CAM-B3LYP gives trigonal Cr1 H6 Li1 Tl2 [P3̄m1] a max. atomic spin moment ms of 2.917 μB.
optPBE-vdW gives YTaO4 [Cmc21] a G_Hill of 68.84 GPa, an aggregate Young's modulus Y (VRH) of 171.0 GPa, a VRH Poisson's ratio of 0.242, an isotropic aggregate VP of 5.432 km/s and a shear sound speed (polycrystalline) of 3.168 km/s. When YTaO4 (P2/c) is measured, the Young's modulus is 182 GPa (film, nanoindentation).